DFT results

| Crystal | Symmetry | Case | Theory | Calculated band gap [eV] | lab value |
|---|---|---|---|---|---|
| trigonal NaCu2LaSb2 | P-3m1 | - | PBEsol | 0.00 | - |
| Magnéli phase Ti9O17 | - | -2% biaxial strain parallel to (010) | HISS | 0.00 | - |
| tetragonal Ru12Al2Ge | I4/m | - | r²SCAN | 0.00 | - |
| BeCd6S7 | R3 | - | DD-r2SCANH | 2.82 | - |
| In3GaSb4 | I-42m | - | HSEsol | 0.22 | - |
| triclinic C16H8N2 | P-1 | under 4 GPa | rVV10 | 1.05 | - |
| PbZrSn2O7 | P21/m | - | r²SCAN | 2.83 | - |
| cubic Sn2C | Fm-3m | - | HSE06 | 0.00 | - |
| palmierite-type Sr3V2O8 | - | - | r²SCAN | 4.05 | band gap = 3.45 eV (powder, 295 K, UV-visible diffuse reflectance) |
| Sn6Pb5Si5 | P3m1 | - | LDA | 0.00 | - |
| triclinic C12H10Cl2ZnN2O4 | P-1 | - | DSH | 5.60 | - |
| WNi5Al4 | P4/mmm | on the lattice of WIr5Al4 | HSE06 | 0.00 | - |
| tetragonal Zr6FeNi | I4/mmm | - | PBEsol+DMFT | 0.00 | - |
| monoclinic Zr2HfPdSi4 | Pm | [100] axis strained by +3.6%, remaining dimensions unchanged | revTPSS | 0.00 | - |
| hexagonal Ga2O3 | P63/mmc | - | LC-ωPBE | 9.62 | Ga2O3 (beta, monoclinic, C2/m): band gap = 4.85 eV |
| cubic Sr4Ga6O12S | I-43m | with the lattice vectors of Sr4Al6O12S | HSE06 | 4.19 | - |